Calculated properties

When Ag2NiAu in P4/mmm is calculated with TPSS, the mean atomic volume is 15 Å3/atom. We ran r2SCAN+D3(BJ) on orthorhombic CCl3F in Pnma and found that its mean atomic volume is 22 Å3/atom. We ran SOGGA on orthorhombic Ca2Ni6Cu3Ag in Imm2 (uniaxially strained by +0.75% along [001]) and found that its mean atomic volume is 14 Å3/atom. We ran PBEsol on NaLi2CrO4 in I-42m (at 5 GPa) and found that its mean atomic volume is 10 Å3/atom. When tetragonal Ti6CoPt in I4/mmm is calculated with PET-OMat-S (machine-learned potential), the mean atomic volume is 16 Å3/atom. We ran r²SCAN on monoclinic BiSbSi2O7 in C2 and found that its mean atomic volume is 14 Å3/atom. In the lab, HfO2 (P21/c) shows a volume of 11.53 Å³/atom (diffraction). We ran PBEsol on OII-HfO2 and found that its mean atomic volume is 10 Å3/atom. When monoclinic ordered Ta1.75Nb0.25C in Pm is calculated with PBEsol, the mean atomic volume is 14 Å3/atom. Experimentally, unstrained ZnGeP2 (I-42d) has a volume of 20.05 Å³/atom (diffraction). We ran HSE06 on chalcopyrite ZnGeP2 (-1% biaxial strain parallel to (110)) and found that its mean atomic volume is 20 Å3/atom. When trigonal Zn5HgS4Se2 in P3m1 is calculated with r²SCAN, the mean atomic volume is 22 Å3/atom. When trigonal Al2SSe2 in P-3m1 is calculated with r2SCAN+rVV10, the mean atomic volume is 21 Å3/atom. We ran PET-OMat-S (machine-learned potential) on rhombohedral Zr2Mn3Ga in R-3m (5 GPa) and found that its mean atomic volume is 14 Å3/atom.